- InSbSeTe2, nanosheet: LDA computed minimum direct band gap 0.610 eV
- anatase hafnium oxide: LDA computed minimum direct band gap 4.492 eV [observed: HfO2 (phase not stated): smallest direct gap = 5.9 eV]
- Sc2Al3BN6 in Cm, monoclinic: PBE0 computed minimum direct band gap 5.000 eV
- cotunnite-type calcium hydride in Pnma, orthorhombic: r²SCAN computed minimum direct band gap 4.240 eV
- ordered Hf0.5Zr0.5O2 in Pc, monoclinic, at 7.5 gigapascals: HSE06 computed minimum direct band gap 5.886 eV
- Y3Sn6N11 in P4bm, tetragonal, in the unit cell of Y3Ge6N11: HSE06@PBE computed minimum direct band gap 1.929 eV
- Mg2PBr in R3m, -3% biaxial strain in the (11-20) plane, other dimensions held: GW (G0W0@PBE) computed minimum direct band gap 1.259 eV
- Mg2CdZnSe4 in Pm, monoclinic, uniaxially strained by +1% along [100]: PBE0@PBE computed minimum direct band gap 3.073 eV
- In3AlGa2N6 in P31m, trigonal, uniaxially strained by +1.5% along [0001]: PBE0@PBE computed minimum direct band gap 2.147 eV
- ordered RuGe0.25Si0.75 in R3, rhombohedral, [0001] axis strained by +1.5%, remaining dimensions unchanged: r²SCAN computed minimum direct band gap 0.331 eV
- GeTiO3 in P4mm, tetragonal: GW (G0W0@LDA) computed minimum direct band gap 4.374 eV
- Ba3SrTa2O9 in P-3m1, trigonal, biaxially strained by +2% in the (11-20) plane: HSE06@PBE computed minimum direct band gap 5.221 eV
- wurtzite ZnSe in P63mc, +0.75% biaxial strain in the (0001) plane: HSE06@PBE computed minimum direct band gap 2.390 eV [observed: unstrained ZnSe (wurtzite, P63mc): band gap = 2.8 eV (0 K, direct)]
- ordered Cd0.5Zn0.5Te in R3m, rhombohedral, biaxially strained by -2.25% in the (0001) plane, cell otherwise fixed: HSE06@PBE computed minimum direct band gap 1.822 eV
- Na3LiCl3I in R3m, rhombohedral, biaxially strained by +2% in the (0001) plane, cell otherwise fixed: PBEsol computed minimum direct band gap 2.787 eV
- CaCNSb in R3m, at 1.5 GPa: PBEsol (remark: doubtful: the gap is so narrow that the bands may be crossed or inverted) computed minimum direct band gap 0.566 eV
- PbAl2HfO6 in P4/mmm, tetragonal: HSEsol computed minimum direct band gap 4.003 eV
- InScO3 in P3m1, trigonal: GW (G0W0@PBE) computed minimum direct band gap 3.366 eV
- BiNbTe4 in Imma, orthorhombic, biaxially strained by +1% in the (010) plane: HSE06 computed minimum direct band gap 0.294 eV
- mercury(I) tellurite in Pma2, orthorhombic, at 1.5 gigapascals: HSE06@PBE computed minimum direct band gap 2.680 eV
- AgCu2Cl3 in I-4m2, tetragonal: HSE06 computed minimum direct band gap 2.068 eV
- Y3Ga2Al3N8 in P3m1, trigonal: r²SCAN computed minimum direct band gap 2.349 eV
- scheelite-type strontium molybdate, +1.5% shear, axes [001] and [110]: HSEsol computed minimum direct band gap 5.141 eV
- cubic GeTe in Fm-3m: r²SCAN computed minimum direct band gap 0.185 eV
- ordered Si0.5Ge0.5 in Cm, monoclinic: PBEsol computed minimum direct band gap 0.476 eV
- In3AlP4 in R3m: LDA computed minimum direct band gap 0.865 eV [observed: In3AlP4 (alloy, P63mc): band gap = 2.05 eV (nanostructure, 300 K, cathodoluminescence)]
- ordered CdS0.5Te0.5 in R3m, rhombohedral: AM05 (remark: doubtful: the gap is so narrow that the bands may be crossed or inverted) computed minimum direct band gap 0.037 eV
- fluorite CdF2 in Fm-3m, on the lattice of CaF2: GW (G0W0@PBE) computed minimum direct band gap 5.885 eV [observed: unstrained CdF2 (Fm-3m): smallest direct gap = 8.7 eV]
- CdTeMoO6, nanosheet, uniaxially strained in-plane by -1.5%, normal to a shortest lattice vector: r²SCAN computed minimum direct band gap 3.625 eV
- SnGeSeTe in R3m, rhombohedral: HSE06@PBE computed minimum direct band gap 0.647 eV
- In3GaSe3S, nanosheet, in-plane strain: -1.5%, biaxial: HSE06@PBE computed minimum direct band gap 2.686 eV
- matlockite-type BaFCl in P4/nmm, tetragonal: HSE06@PBE computed minimum direct band gap 6.868 eV